Computed values

1. tetragonal GeInPt5 in P4/mmm, no. 123, silver replacing platinum (Ag_Pt) (12-fold site), substitution level 1/20: SOGGA (remark: doubtful: it includes the strain energy of another functional's geometry) substitutional energy 0.04 eV
2. trigonal N6STe2Zr6 in P-31m, no. 162: WC density of states N(E) averaged over approximately EF ± 0.4 eV 0.079 states/eV per atom
3. RhSb, (001) surface slab, thickness ≈ 10 Å, Bi substituted for the outermost Sb: hybrid DFT (HSE06) density of states N(E) averaged over approximately EF ± 0.2 eV 0.274 states/eV per atom
4. Ni2CuAl4 in R3m, (11-20) surface, 4.1 Å film: vdW-DF2 (remark: doubtful: the k-mesh, or the interpolation on it, may be too coarse) density of states N(E) averaged over approximately EF ± 0.2 eV 0.601 states/eV per atom
5. YTi2Ir2 in I4/mmm, (100) surface, 4.2 Å film: DFT-PBEsol work function φ 3.92 eV
6. Cd4SnS4Se in R3m: DFT-PBEsol density of states N(E) averaged over approximately EF ± 0.2 eV 0.115 states/eV per atom, VRH shear modulus G 31.68 GPa, Hill Young's modulus EH 83.48 GPa, elastic tensor component C11 116.4 GPa, elastic tensor component C12 55.46 GPa, elastic tensor component C13 57.33 GPa
7. trigonal MgPt2Si2Sr in P-3m1, no. 164, neutral strontium monovacancy (V_Sr), 54-atom simulation cell: hybrid DFT (HSE06) density of states N(E) averaged over approximately EF ± 0.4 eV 0.327 states/eV per atom
8. Rb2Be8As5P in P2/m: PET-MAD-S 1.6 (machine-learned potential) speed of sound (shear waves, polycrystal) 3.492 km/s, ΘD (elastic) 441.2 K
9. triclinic AsBiO5Pb in P-1, no. 2: MACE-MPA-0 (machine-learned potential) ΘD (elastic) 214.9 K
10. monoclinic Fe3Ni4PdPt4 in Pm, no. 6, neutral nickel monovacancy (V_Ni) (next to 4 Fe, 4 Ni, 2 Pd and 2 Pt), supercell size: 24 atoms, reference: pure elements: MACE-MPA-0 (machine-learned potential) E_f 1.54 eV
11. cubic CoRu3V4 in Im-3m, no. 229: r²SCAN+rVV10 (remark: doubtful: the cells may be in different spin or electronic states, so their differences needn't come from the stated change) energy of mixing ΔE_mix (reference states: VRu and VCo, both in space group Pm-3m) -23.62 meV/atom
12. tetragonal NpOs2Si2(100) surface in I4/mmm, no. 139, 6.2 Å thin film: DFT-PBEsol work function φ 4.42 eV
13. monoclinic Mo3Na2O16Te3 in C2, no. 5: DFT-PBEsol calculated widest band gap in the vicinity of the Fermi level 2.360 eV, calculated HOMO-LUMO energy gap ΔEHL 2.360 eV [experimental value: band gap = 2.95 eV]
14. monoclinic Co3In2O8 in C2/m, no. 12, neutral indium monovacancy (V_In), supercell size: 26 atoms, reference: pure elements: DFT-PBEsol E_f 4.84 eV
15. Sc4P3N in Pm-3m: hybrid DFT (HSE06) (remark: doubtful: it includes the strain energy of another functional's geometry) energy of mixing ΔE_mix (reference states: ScN and ScP, both in space group Fm-3m) 292.1 meV/atom
16. orthorhombic ordered Ga0.75Al0.25P in C2221, no. 20, lead replacing aluminum (Pb_Al), substitution level 1/8: DFT (r2SCAN) substitutional energy 3.01 eV
17. tetragonal AgMgZn2(100) surface in I-4m2, no. 119, 8.2 Å thin film: DFT (r2SCAN) E_surf 0.96 J/m^2
18. ZrPS in P4/nmm, (100) surface, 8.9 Å film: DFT (r2SCAN) work function φ 4.29 eV
19. rhombohedral IrLiO6Sr3 in R-3c, no. 167, iron replacing iridium (Fe_Ir), substitution level 1/4: DFT (r2SCAN) substitutional energy -1.48 eV
20. Pd3PtSi4 in Pm: DFT (r2SCAN) mean nearest-neighbour (NN) distance of platinum for a coordination number of 10 2.666 angstrom, mean nearest-neighbour (NN) distance of palladium for a coordination number of 10 2.668 angstrom
21. monoclinic NbPt2S8Sn in C2/m, no. 12, neutral tin self-interstitial (Sn_i), 24-atom simulation cell: HSE12s (remark: doubtful: the average over energy may be far from the value at the Fermi level itself, and can even change the other way) density of states N(E) averaged over approximately EF ± 0.4 eV 0.255 states/eV per atom
22. PtNiCu6 in C2/m: vdW-DF-C09 density of states N(E) averaged over approximately EF ± 0.4 eV 0.535 states/eV per atom
23. tetragonal protactinium(IV) chloride(001) surface in I41/amd, no. 141, 11.2 Å thin film: HISS electron affinity 3.59 eV
24. tetragonal FeNiSi2Zr(100) surface in I-4m2, no. 119, 7.4 Å thin film: DFT-PBEsol average nearest-neighbor distance ⟨dNN⟩ 2.323 angstrom, extent of the slab's atomic coordinates along the surface normal 5.849 angstrom, min. internuclear distance 2.189 angstrom
25. monoclinic CoI2O6 in P21, no. 4, phosphorus replacing oxygen (P_O) (site 1 of 6), substitution level 1/24: MS0 net magnetic moment of the simulation cell (spin only) 13 Bohr magnetons, maximum site-projected spin moment 2.708 Bohr magnetons
26. cubic Au2MnZn(110) surface in Fm-3m, no. 225, 4.4 Å thin film: DFT (r2SCAN) (remark: doubtful) spin polarization ratio near the Fermi energy -22.16 %
27. monoclinic La5Sb6Y in C2/m, no. 12: r²SCAN+SOC density of states N(E) averaged over approximately EF ± 0.4 eV 0.128 states/eV per atom
28. CoPt2Si3 in P21/m: PET-OMat-S (machine-learned potential) VRH shear modulus G 66.54 GPa, Hill Young's modulus EH 178.6 GPa, maximum phonon frequency at Γ (simulation cell) 418.1 1/cm, Poisson's ratio (Hill) 0.342, polycrystalline longitudinal sound velocity 5.064 km/s, speed of sound (shear waves, polycrystal) 2.481 km/s
29. tetragonal H2Hf2Pd(101) surface in I4/mmm, no. 139, 12.2 Å thin film: rMS-RPBEl calculated energy band gap 0.00 eV
30. orthorhombic AuCu4Mg2Zn2 in Imm2, no. 44: hybrid DFT (HSE06) average volume per atom 14.6 Å3/atom
31. CaNi4O8 in R-3m: r²SCAN+rVV10 maximum site-projected spin moment 1.690 Bohr magnetons
32. orthorhombic CoPtSn8 in C222, no. 21: WC density of states N(E) averaged over approximately EF ± 0.4 eV 0.460 states/eV per atom